As measured, unstrained ZnTiO3 (R-3) has a band gap of 3.06 eV. zinc metatitanate (ZnTiO<sub>3</sub>) (Cmc2<sub>1</sub>, #36) (+1.5% uniaxial deformation along [010]) was studied in PBEsol, where its computed smallest direct gap equals 2.493 eV.
As measured, LiAlSe2 (Pna21) has a band gap of 3.6 eV (powder, optical band gap). LiAlSe2 (I-42d) was studied in HSE06, where its computed smallest direct gap equals 3.967 eV.
Cs<sub>2</sub>LiInF<sub>6</sub> (P-3m1, #164) (+1.5% shear, axes [11-20] and [0001]) was studied in r2SCAN, where its computed smallest direct gap equals 6.547 eV.
Within DD-PBE0, BaSrCdAs2 (Cmc21) (on the lattice of BaSrMgAs2) is found to have a computed smallest direct gap of 1.108 eV.
Within HSE06, Sr6SiGeO2 (Imm2) (at 2 GPa) is found to have a computed smallest direct gap of 0.526 eV.
Cd2SiS4 (I-42m) (+1% uniaxial strain along [100]) was studied in PBEsol, where its computed smallest direct gap equals 2.467 eV.
LuCuO<sub>2</sub> (R-3m, #166) (+1% isotropic strain within the (10-10) plane) was studied in B3PW91, where its computed smallest direct gap equals 4.538 eV.
In experiments on unstrained CuSbS2 (Pnma), the smallest direct gap is 1.6 eV (300 K, optical absorption). Within HSE06, chalcostibite copper antimony disulphide (Pnma, #62) (+3.6% uniaxial deformation along [100]) is found to have a computed smallest direct gap of 1.681 eV, an energy relative to the unstrained cell of 7.118 meV/atom and a uniaxial stress, positive in tension of 2.930 GPa.